With PBEsol, we obtain for tricopper silicide in Cmmm, #65 an electron-phonon mass enhancement parameter λ of 0.336 and an average distance an electron travels between collisions at room temperature of 13.19 nm.
Calculations on CoO2Pt delafossite (under biaxial strain of +2.4% in the (0001) plane) with WC (remark: doubtful: the average over energy may be far from the value at the Fermi level itself, and can even change the other way) yield a DOS within ~0.2 eV of EF of 0.148 states/eV per atom.
With MS-B86bl, we obtain for CuGaSn in F-43m, #216 (with the lattice vectors of NiGaSn) a DOS within ~0.2 eV of EF of 0.311 states/eV per atom and an average vF of 11.61 10⁵ m/s.
In experiments on LiSn (P2/m), the volume is 20.53 Å³/atom (diffraction). Calculations on LiSn in P2/m, #10 with r²SCAN yield a volume per atom of 20.6 A^3/atom.
Calculations on H5KNa2Zn in Immm, #71 with HSE06 yield a calculated bandgap of 1.91 eV.
Calculations on Cu2HgSnTe4 in I-42m, #121 (+2.25% [110]/[001] shear strain) with LDA yield a lowest ω_opt(Γ) (< 0 if imaginary) of 39.43 cm^-1.
Experiment gives NaInO2 (rhombohedral delafossite, R-3m) a band gap of 3.9 eV (powder, diffuse reflectance spectroscopy). Calculations on sodium indate in R3m, #160 with HSEsol yield a calculated bandgap of 3.47 eV.
Calculations on Cu4Ir3Pt in P4/mmm, #123 (with the lattice vectors of Ir3PtAl4) with HSE06 yield a DOS within ~0.2 eV of EF of 1.216 states/eV per atom.
Calculations on Cu2MgS2Se2Si in C2, #5 with r²SCAN yield a directional harmonic mean hole mass ⟨1/mh*⟩⁻¹ of 0.606 mₑ.
With HSE12s, we obtain for Pt2Mo-type Ni2V (under biaxial strain of +0.8% in the (010) plane) a calculated bandgap of 0.00 eV.
With MS-PBEl, we obtain for AuSbSn in Pmn2_1, #31 (remark: doubtful: it includes the strain energy of another functional's geometry) an E_f of -0.20 eV per atom.
With r²SCAN, we obtain for CaPb2MoO6 in C2/m a directional harmonic mean hole mass ⟨1/mh*⟩⁻¹ of 0.753 mₑ.
With PBEsol, we obtain for Ca2N2Rh in I4/mmm, #139 a lowest ω_opt(Γ) (< 0 if imaginary) of 173.7 cm^-1, a ρab (phonon-limited, 300 K) of 47.57 micro-ohm cm, a c-axis resistivity due to electron-phonon scattering at room temperature of 26.64 micro-ohm cm, an electron-phonon mass enhancement parameter λ of 0.393 and an average distance an electron travels between collisions at room temperature of 5.471 nm.
With LDA+U+SOC, we obtain for AgCaMgY in F-43m, #216 a DOS within ~0.2 eV of EF of 0.729 states/eV per atom.
With r²SCAN, we obtain for BaN3V in Cmcm, #63 a DOS within ~0.2 eV of EF of 0.148 states/eV per atom.
Calculations on MgCdZn4Se6 in Pmm2 with PET-OMat-S+D3(BJ) (machine-learned potential) yield a volume per atom of 24.1 A^3/atom.